- InPd2La2 (P4/mbm, tetragonal): r²SCAN K_0 75 GPa [lab value: bulk modulus = 48 GPa (linear compressibilities under hydrostatic pressure)]
- CuDyBaTe3(130) surface (Cmcm, orthorhombic): r²SCAN+rVV10 surface energy 0.49 J m⁻²
- Sr2Ta2O7 (Cmcm): r²SCAN+rVV10 self-trapped hole (STH) level above E_v 2.30 eV, stabilisation energy of the self-trapped hole relative to the delocalised hole 0.70 eV, depth of the self-trapped hole level on O 2.30 eV
- LaNi2As2 (P4/nmm), (112) surface: the study of adsorption in HSE06+D4 (starting from r²SCAN's structures) COOH adsorption energy (HSE06+D4) -1.97 eV, E_ads(COOH) − E_ads(HCOO) (HSE06+D4) 0.69 eV, HCOO adsorption energy (HSE06+D4) -2.66 eV
- schiavinatoite (NbBO4), (101)-oriented surface: band alignment in G0W0 (on r²SCAN's bands) (remark: about 0.7 eV more on a face of like energy) G0W0 ionization potential 8.28 eV, G0W0 electron affinity of the most stable surface 3.87 eV
- half-Heusler SnPdZr: r²SCAN ρ_calc 8.18 g/cm^3, decomposition energy (negative if stable) -164 meV per atom, cohesive energy 5.21 eV atom⁻¹ [lab value: density = 8.32 g/cm³ (AgAsMg type, powder, X-ray density)]
- CaAl2Se2S2 (Cccm): HSE formation energy per atom -1.46 eV atom⁻¹
- CdMg2Se3 (Cc, monoclinic): HSE calculated minimum direct energy gap 2.85 eV, calculated band gap in the presence of spin-orbit coupling 2.72 eV
- Ag2SmSi2 (I4/mmm, tetragonal): r²SCAN frequency of the highest optical mode at q = 0 neglecting LO–TO splitting 468 cm^-1
- InCuTe2 (I-42d, tetragonal): r²SCAN+rVV10 calculated energy band gap 0.45 eV [lab value: band gap = 0.95 eV]
- WMn3O6 (R3, rhombohedral): r²SCAN K_0 143 GPa
- inverse spinel In2MgS4(121) surface (Imma, orthorhombic): DFT-LDA surface energy 0.63 J m⁻²
- Ti2CrO5 (P-1, triclinic): r²SCAN+U+rVV10 ρ_calc 4.51 g/cm^3, decomposition energy (negative if stable) -1 meV per atom
- Rh2CaGe2(001) surface (I4/mmm, tetragonal): DFT-LDA workfunction 2.59 eV
- ZrMo2O8 (P213): r²SCAN atomic volume 17.7 Å^3/atom [lab value: ZrMo2O8 (C2/c): volume = 13.00 Å³/atom (diffraction)]
- α-Zr2O9P2 (C2/m, monoclinic): r²SCAN magnetization M 0.00 Bohr magnetons per atom